Calculated properties

Q: What does r2SCAN meta-GGA give for Ir2 Ta1 Ti1 (110) [P4/mmm] (6.1 Å thick film)?
A: The E_surf is 2.69 J/m2.

Task: estimate the HSE06+D3 result for Mo1 S1 Se1 Te2 W1 [Pm].
Answer: ΔH_mix relative to WMoSSe₃ (Pm) and WMoSTe₃ (Pm) 1.063 meV per atom

Task: estimate the r2SCAN meta-GGA result for Se_O in tetragonal spinel GeCu₂O₄ (substituted fraction x = 1/16).
Answer: M_tot per cell 0.000 Bohr magnetons and maximum local spin moment 0.675 Bohr magnetons

Q: What does r2SCAN meta-GGA give for F8 Ni1 Y2 (001) [C2/m] (8.6 Å thick film)?
A: The electron affinity χ is 2.61 eV.

Q: What does r2SCAN meta-GGA give for Al3 Ru2 Zn1 (110) [P4/mmm] (8.8 Å thick film)?
A: The E_vac − EF is 4.63 eV.

Task: estimate the HISS result for a (010)-oriented film of Au1 Pd6 Zn2 (~11 Å thick ({001} of the parent tetragonal lattice)).
Answer: E_vac − EF 4.91 eV

In experiments on undoped SiO2 (quartz, P3121), the band gap is 9.0 eV (approximate).
Q: What does GGA-PBEsol give for B substituting for Si in SiO2 [Im-3m] (1 in 8)?
A: The theoretical largest spacing between adjacent energy levels near the Fermi level is 5.329 eV and the theoretical HOMO-LUMO gap is 0.000 eV.

Task: estimate the r2SCAN meta-GGA result for neutral V_N (site 5 of 5) in C1 N5 Ta2 W4 [P3m1] (48-atom supercell, referenced to the pure elements).
Answer: E_f 3.60 eV

Task: estimate the HSE06 hybrid DFT result for Hf1 In4 Pd5 (110) [P4/mmm] (9.4 Å thick film) (remark: doubtful: it includes the strain energy of another functional's geometry).
Answer: E_surf 0.99 J/m2

Q: What does GGA-PBEsol give for C2 Co1 Sc1 (100) [P4/nmm] (5.0 Å thick film)?
A: The E_surf is 2.54 J/m2.

Task: estimate the GGA-PBEsol result for Au1 La1 [Pnma].
Answer: V/N 26.5 Å³ per atom

Task: estimate the GGA-PBEsol result for barite-type potassium tetrafluoroborate (100) (4.3 Å thick film).
Answer: ionisation energy 8.84 eV

Q: What does r2SCAN meta-GGA give for Mg_Sb in stephanite (Ag₅SbS₄) (substituted fraction x = 1/4)?
A: The substitution energy E_sub is -1.04 eV.

Task: estimate the PBEsol+DMFT result for Ru_Al in AlSb (aluminum antimonide) (substituted fraction x = 1/16).
Answer: largest paramagnetic-state d-shell local moment at long times 0.512 Bohr magnetons and largest instantaneous d-electron local moment 1.477 Bohr magnetons

Q: What does optB88-vdW give for neutral V_S in a sheet of Hf1 S2 Se4 Sn2 (calculated in a cell of 27 atoms)?
A: The theoretical largest spacing between adjacent energy levels near the Fermi level is 0.545 eV and the theoretical HOMO-LUMO gap is 0.545 eV.

In the lab, undoped Cu2ZnGeSe4 (phase not stated) shows a band gap of 1.57 eV (300 K, direct, average or recommended value).
Q: What does HSE06 hybrid DFT give for Li_Zn in stannite-type copper zinc germanium selenide (substituted fraction x = 1/4)?
A: The theoretical largest spacing between adjacent energy levels near the Fermi level is 0.948 eV and the theoretical HOMO-LUMO gap is 0.000 eV.

Measurements on undoped MgB7 (Imma) find a band gap of 1.9 eV (single crystal, UV-vis spectroscopy).
Task: estimate the HSE06 hybrid DFT result for Lu substituting for Mg (2-fold site) in MgB7 [C2/m] (1 in 8).
Answer: theoretical largest spacing between adjacent energy levels near the Fermi level 1.748 eV and theoretical HOMO-LUMO gap 0.000 eV

Q: What does r2SCAN+rVV10 give for a neutral Te vacancy in a sheet of Ti2SiAsTe2 (24-atom cell, from the pure elements) (remark: doubtful: it includes the strain energy of another functional's geometry)?
A: The E_f is 2.57 eV.

Q: What does PET-MAD-S 1.6 (machine-learned potential) give for Y_Sc (site 1 of 3) in Al1 In3 N7 Sc3 [R3m] (substituted fraction x = 1/9)?
A: The substitution energy E_sub is 0.83 eV.

Q: What does BEEF-vdW give for Ga4 N6 Sc1 Y1 [C2/m]?
A: The me* is 0.15 mₑ.

Q: What does DFT-LDA give for the (001) facet of Ca₂NH (calcium nitride hydride) [Fd3̄m] (12.5 Å thick film) (remark: doubtful: it includes the strain energy of another functional's geometry)?
A: The E_surf is 0.78 J/m2.

Task: estimate the HSE06 hybrid DFT result for Sb_Al (4-fold site) in sillimanite (Al₂SiO₅) [Pnma] (substituted fraction x = 1/8).
Answer: cell length a 7.521 angstrom, unit cell dimension b 5.750 angstrom, unit-cell edge length c 7.819 angstrom, average nearest-neighbor distance at the 4-coordinate dopant site 2.065 angstrom and atomic volume change ΔΩ/Ω0 1.715 %

Task: estimate the r2SCAN meta-GGA result for neutral V_Ca in Ca2 Sr5 [C2/m] (calculated in a cell of 28 atoms).
Answer: density of states within about 0.4 eV of the Fermi energy 1.209 states/eV per atom

Q: What does MS-PBEl give for Au4 La1 Mg2 Zn1 (101̄0) [R3̄m] (6.5 Å thick film)?
A: The density of states within about 0.2 eV of the Fermi energy is 0.393 states/eV per atom.